{"compound": "Nb2O5", "space_group": "P2/m", "experiment": "band gap 3.1 eV (monoclinic, powder, diffuse reflectance spectroscopy)", "method": "HSE06@PBE", "theoretical VBM–CBM gap [eV]": 3.57}
{"compound": "trigonal SnSi5C6", "space_group": "P3m1", "system": "+3% uniaxial deformation along [11-20]", "method": "GFN1-xTB (tight binding)", "atomic volume [Å³/atom]": 11.8}
{"compound": "orthorhombic SnWO5", "space_group": "Pmc2_1", "system": "-0.8% equibiaxial strain in (100)", "method": "MACE-MPA-0 (machine-learned potential)", "remark": "doubtful: it relaxed to a cell whose proportions differ from the given one's by over 8%", "atomic volume [Å³/atom]": 19.5}
{"compound": "cubic HfO2", "space_group": "Fm-3m", "method": "DFT-PBE", "effective mass of electrons [m0]": 0.85}
{"compound": "BN", "system": "sheet", "method": "DFT-r2SCAN", "EA [eV]": 0.81}
{"compound": "trigonal Mg3S2Se", "space_group": "P3m1", "system": "pressure: 3 GPa", "method": "vdW-DF", "atomic volume [Å³/atom]": 24.1}
{"compound": "orthorhombic TaMo3S6Se2", "space_group": "Imm2", "system": "+2% uniaxial deformation along [100]", "method": "PBE+D3(BJ)", "strain energy per atom [meV atom⁻¹]": 4.243, "uniaxial tensile stress (negative in compression) [GPa]": 3.668}
{"compound": "B4 magnesium monoxide", "system": "uniaxial strain ∥ [0001]: +2.4%, transverse dimensions constant", "method": "rigid-ion Morse (force field)", "wavenumber of the lowest-lying optical phonon at the Brillouin zone centre (negative if imaginary) [1/cm]": 153.1}